vacancy-ordered double perovskite Rb₂SnBr₆ by PBE -> lattice constant a 11.002 Å [experimental value: a = 10.6 Å (J1_1 (K2PtCl6 type), diffraction)]
2H-MoSe2 [P63/mmc] by vdW-DF3-opt2 -> lattice constant a 3.297 Å, lattice constant c 12.966 Å [experimental value: a = 3.288, c = 12.92 Å (2H)]
O18 Pb2 Se5 V3 [Pnma, #62] by PBE+D3 (remark: D3 may have made this false) -> lattice constant a 16.930 Å, lattice constant b 10.815 Å, lattice constant c 9.069 Å [experimental value: a = 17.013, b = 10.71, c = 9.059 Å (293 K, diffraction, on the paper's own axes)]
L21 Cu₂MnAl by SCAN -> lattice constant a 5.869 Å [experimental value: a = 5.949 Å (L21, 298 K)]
MnGeO3 [Pbca] by PBE -> lattice constant a 5.533 Å, lattice constant b 19.491 Å, lattice constant c 9.422 Å [experimental value: a = 5.477, b = 19.267, c = 9.248 Å (diffraction, on the paper's own axes)]
ZrSnS3 [Pnma] by HSE06+D3 -> lattice constant a 9.026 Å, lattice constant b 3.688 Å, lattice constant c 13.545 Å [experimental value: a = 9.188, b = 3.717, c = 13.839 Å (diffraction, on the paper's own axes)]
orthorhombic SiS2 [Ibam] by optB86b-vdW -> lattice constant a 5.475 Å, lattice constant b 9.537 Å, lattice constant c 5.564 Å [experimental value: a = 5.564 Å (structure determination, on the paper's own axes)]
rhombohedral Sb [R-3m] by BLYP (remark: it relaxed far from the starting structure) -> lattice constant a 4.255 Å, lattice constant c 31.653 Å [experimental value: a = 4.299, c = 11.25 Å (trigonal, hexagonal axes)]
orthorhombic BaBr₂ by r²SCAN -> lattice constant a 8.343 Å, lattice constant b 5.003 Å, lattice constant c 10.024 Å [experimental value: a = 8.276, b = 4.956, c = 9.919 Å (quoted from Brackett et al., on the paper's own axes)]
F6 Gd1 K3 [P2₁/c, #14] by PBE+D3 -> lattice constant a 6.369 Å, lattice constant b 6.632 Å, lattice constant c 10.995 Å, cell angle β 124.27 degrees [experimental value: a = 6.376, b = 6.592 Å (single crystal, single-crystal X-ray diffraction, on the paper's own axes)]
B4 W1 [P6₃/mmc, #194] by r2SCAN+D3 -> lattice constant a 2.938 Å, lattice constant c 10.929 Å
strontianite (SrCO3) [Pnma] by LAK -> lattice constant a 6.036 Å, lattice constant b 5.122 Å, lattice constant c 8.468 Å [experimental value: a = 6.023 Å (powder X-ray diffraction, on the paper's own axes)]
rock-salt NaBr [Fm-3m] by optB86b-vdW -> lattice constant a 5.946 Å [experimental value: a = 5.95 Å (rock salt, X-ray diffraction)]
CaTiSiO5 [C2/c] by vdW-DF3-opt2 -> lattice constant a 6.564 Å, lattice constant b 8.716 Å, lattice constant c 7.037 Å, cell angle β 113.72 degrees
H1 Li1 O1 [P4/nmm, #129] by HSE06 -> lattice constant a 3.527 Å, lattice constant c 4.573 Å [experimental value: a = 3.56, c = 4.34 Å (tetragonal)]
Gd1 Pt2 [Fd3̄m, #227] by PBEsol -> lattice constant a 7.617 Å [experimental value: a = 7.577 Å (C15 Cu2Mg type)]
tetragonal perovskite BaTiO₃ by LAK -> lattice constant a 3.996 Å, lattice constant c 4.210 Å [experimental value: a = 4, c = 4.03 Å (tetragonal perovskite (E2_1))]
antifluorite Mg₂Pb by revPBE+D3 -> lattice constant a 6.757 Å [experimental value: a = 6.82 Å (fluorite type (C1))]
K3SbS4 [Cmc21] by MS2 -> lattice constant a 10.717 Å, lattice constant b 11.386 Å, lattice constant c 7.720 Å [experimental value: a = 10.712, b = 11.289, c = 7.705 Å (diffraction, on the paper's own axes)]
I6 Te1 Tl2 [P2₁/c, #14] by HSEsol -> lattice constant a 7.654 Å, lattice constant b 8.471 Å, lattice constant c 13.350 Å, cell angle β 124.25 degrees [experimental value: a = 7.765, b = 8.174, c = 13.756 Å (X-ray powder diffraction, on the paper's own axes)]
γ(H)-Bi₂MoO₆ by PBE0 -> lattice constant a 17.364 Å, lattice constant b 22.671 Å, lattice constant c 5.646 Å, cell angle β 90.55 degrees
O4 Tb1 V1 [I4₁/amd, #141] by r2SCAN+D3 -> lattice constant a 7.135 Å, lattice constant c 6.281 Å [experimental value: a = 7.179, c = 6.324 Å (zircon)]
B1 Be2 H1 O4 [Pbca, #61] by HSE06 -> lattice constant a 4.420 Å, lattice constant b 9.833 Å, lattice constant c 12.186 Å [experimental value: a = 4.436, b = 9.654, c = 12.347 Å (diffraction, on the paper's own axes)]
corundum-type Ti₂O₃ [R3̄c, #167] by vdW-DF3-opt2 -> lattice constant a 5.073 Å, lattice constant c 13.878 Å [experimental value: a = 5.155, c = 13.61 Å (corundum)]
Ag2 Nb1 P2 S8 [Pnma, #62] by r2SCAN+D3 -> lattice constant a 12.185 Å, lattice constant b 26.483 Å, lattice constant c 6.738 Å [experimental value: a = 12.219, b = 26.372, c = 6.752 Å (diffraction, on the paper's own axes)]
Ho1 Ir1 [Pm3̄m, #221] by optB86b-vdW -> lattice constant a 3.382 Å [experimental value: a = 3.383 Å (diffraction)]
I2 Mn1 [P3̄m1, #164] by LDA -> lattice constant a 3.987 Å, lattice constant c 6.549 Å [experimental value: a = 4.16, c = 6.82 Å (CdI2 type)]
Ni1 Si3 Y1 [Cmmm, #65] by optB86b-vdW -> lattice constant a 3.927 Å, lattice constant b 20.961 Å, lattice constant c 3.944 Å [experimental value: a = 3.93, b = 21.021, c = 3.96 Å (single crystal, single-crystal X-ray diffraction, on the paper's own axes)]
O1 Tl2 [R3̄m, #166] by PBEsol -> lattice constant a 3.507 Å, lattice constant c 37.834 Å [experimental value: a = 3.516, c = 37.67 Å (trigonal)]
defect chalcopyrite HgGa₂Se₄ by rVV10 -> lattice constant a 5.850 Å, lattice constant c 11.039 Å [experimental value: a = 5.715, c = 10.78 Å (defect chalcopyrite, 298 K)]
Al1 F6 Li1 Sr1 [P3̄1c, #163] by BEEF-vdW -> lattice constant a 5.194 Å, lattice constant c 10.390 Å [experimental value: a = 5.084, c = 10.21 Å (LiCaAlF6 type)]
FeBr2 [P-3m1] by LDA -> lattice constant a 3.562 Å, lattice constant c 6.015 Å [experimental value: a = 3.74, c = 6.17 Å (CdI2 type)]